Simulation summary

1. cubic SiO2 (space group Ia-3d): non-SCC DFTB (tight binding) V/N 16.4 Å3/atom [measured: SiO2 (P3221): volume 12.55 Å³/atom (diffraction)]
2. MnIr5Al4 (space group P4/mmm): PBEsol V/N 13.4 Å3/atom
3. Sc2InSe (space group R3m): mBEEF V/N 22.7 Å3/atom
4. monoclinic Y2NiZn (space group P2_1/m), uniaxially strained by -0.8% along [001]: r2SCAN V/N 21.5 Å3/atom
5. Ge6SSe3Te2 (space group P3m1), +1% biaxial strain in the (0001) plane: PET-MAD-S 1.6 (machine-learned potential) V/N 24.7 Å3/atom
6. monoclinic RhCu4Al5 (space group C2/m), ε_biax = +3% in the (010) plane: HSE06 V/N 14.7 Å3/atom
7. tetragonal Ba2PdCu3Ga4 (space group P-4m2): r2SCAN V/N 21.1 Å3/atom
8. hexagonal Ti4InP3 (space group P6_3/mmc): r2SCAN V/N 16.9 Å3/atom
9. monoclinic As2TeSeBr2 (space group Pm): rVV10 V/N 28.7 Å3/atom
10. 3R-CaSi2 (space group R-3m): r2SCAN V/N 22.4 Å3/atom [measured: CaSi2 (P-3m1): volume 22.25 Å³/atom (diffraction)]
11. orthorhombic La4Ge2SSe (space group Cmmm), pressure: 1 GPa: HSE06 V/N 28.2 Å3/atom
12. In2O3 (space group C2/m), at 8 GPa: r2SCAN V/N 11.8 Å3/atom [measured: In2O3 (R-3c) at ambient pressure: volume 12.61 Å³/atom (diffraction)]